| Crystal | Space group | Case | experiment | Method | Result |
|---|---|---|---|---|---|
| KLiO2 | P63/mmc | - | - | DFT (PBEsol) | lowest optical phonon frequency at Γ (imaginary shown as negative) -177.1 cm-1 |
| MoSeTe | P-3m1 | -1.2% biaxial strain in the (0001) plane | - | PBE+D3(BJ) | theoretical direct band gap 1.273 eV |
| HfZrS4 | P-3m1 | -1.5% uniaxial strain along [1-100] | - | DFT (PBEsol) | CBM effective mass 0.52 m0 |
| calcite-type manganese carbonate | - | - | volume 10.28 Å³/atom (diffraction) | MACE-MPA-0 (machine-learned potential) | atomic volume 11.0 Å3/atom |